According to DFT (r2SCAN), MnNaO4Pb (space group Cmcm, #63) has a largest spin moment on one atom of 1.760 μB.
At the DFT (r2SCAN) level, Ca3FeInO6 (space group R-3c, #167) shows a largest spin moment on one atom of 4.070 μB.
According to PBE+U, CoGe2Mg3O8 (space group P2_1/c, #14) has a largest spin moment on one atom of 2.720 μB.
At the mBJ level, VO (space group R-3m) (-0.5% uniaxial strain along [0001]) shows a largest spin moment on one atom of 2.446 μB.
When MnTiO3 (R3c) at ambient pressure is measured, the ordered moment is 3.9 μB (for Mn, at 2 K, by neutron diffraction). According to BLYP, MnTiO3 (space group R3c) (at 8 GPa) has a largest spin moment on one atom of 4.201 μB.
According to hybrid DFT (HSE06), MnCuV2O7 (space group C2) has a largest spin moment on one atom of 3.304 μB.
According to DFT (PBEsol), cesium hexafluoromanganate(IV) (space group Fm-3m, #225) has a largest spin moment on one atom of 2.690 μB.
According to PBE+D3(BJ), HfSe4V (space group P2/m, #10) (-1.5% biaxial strain parallel to (100)) has a largest spin moment on one atom of 1.179 μB, an energy relative to the unstrained cell of 4.106 meV/atom and a mean in-plane stress, positive in tension of -1.961 GPa.
According to DFT (r2SCAN), CaMn2F10 (space group C2) has a largest spin moment on one atom of 2.750 μB.
At the DFT (r2SCAN) level, Na3NiO4Pd (space group Cmcm, #63) shows a largest spin moment on one atom of 0.610 μB.
At the PW91 level, CuF4Ga (space group Cmmm, #65) (same cell size and shape as CuInF4) shows a largest spin moment on one atom of 0.116 μB.
According to DFT (PBEsol), a 2D form of Br4CoCr3S4 (+2.4% uniaxial strain along the shortest lattice vector) has a largest spin moment on one atom of 2.667 μB, an energy relative to the unstrained cell of 4.853 meV/atom and a uniaxial stress, positive in tension of 2.486 N/m.
According to DFT (r2SCAN), Na2O3V (space group Cmc2_1, #36) (same cell size and shape as Na2SiO3) has a largest spin moment on one atom of 0.982 μB.
According to DFT (r2SCAN), SrCr4O7 (space group C2/c) has a largest spin moment on one atom of 2.940 μB.
At the HSEsol level, Cs2NiO2 (space group I4/mmm, #139) (-2.4% biaxial strain parallel to (001)) shows a largest spin moment on one atom of 1.386 μB.
Experimentally, unstrained CuAlCr4S8 (F-43m) has an ordered moment of 2.2 μB (for Cr, 2 K, powder neutron diffraction). According to DFT (r2SCAN), CuAlCr4S8 (space group F-43m) (+0.75% biaxial strain in the (001) plane) has a largest spin moment on one atom of 2.766 μB.
At the PBE+U level, Cs2F5MnRb (space group P4/mbm, #127) shows a largest spin moment on one atom of 4.610 μB.
At the PBE+U level, As3Gd2Rh (space group Pnma, #62) shows a largest spin moment on one atom of 6.900 μB.
According to DFT (r2SCAN), Cl6MnPb (space group Pmma, #51) has a largest spin moment on one atom of 3.862 μB.
At the DFT-LDA level, a sheet of VWSe4 (remark: doubtful: the smearing may have much effect on the result) shows a largest spin moment on one atom of 0.000 μB.
According to DFT (r2SCAN), Cd2EuSb2 (space group P-3m1, #164) (pressurized to 6 GPa) has a largest spin moment on one atom of 6.862 μB.
According to DFT (PBE), SrNi3Tl3 (space group Pmmn) has a largest spin moment on one atom of 0.000 μB.
At the PW91 level, F4FeKNa (space group Amm2, #38) shows a largest spin moment on one atom of 3.546 μB.
According to DFT (r2SCAN), Na4Cr6TlO12 (space group P-1) has a largest spin moment on one atom of 2.900 μB.